r²SCAN gives a Zr2CN(11-20) slab (R-3m) (thickness t = 8.2 Å) an electronic density of states near the Fermi level (within about 0.2 eV) of 0.249 states/eV per atom.
r²SCAN predicts that an ordered W0.6Mo0.4(100) slab (C2/m) (thickness t = 19.5 Å) (remark: doubtful: it includes the strain energy of another functional's geometry) has a γ_surf of 3.7 J/m².
PBE+D3 gives an ordered Sn0.5Ge0.5(0001) slab (R-3m) (d_slab = 21.2 Å, hydrogen termination) (remark: doubtful) an electronic density of states near the Fermi level (within about 0.2 eV) of 0.026 states/eV per atom.
Experimentally, GeSe (Pnma) has a band gap of 1.26 eV (nanostructure, 4 layers, diffuse reflectance). PBE0@PBE gives a nanosheet of α-germanium selenide (4-layer-thick film) a computed energy band gap of 1.9 eV.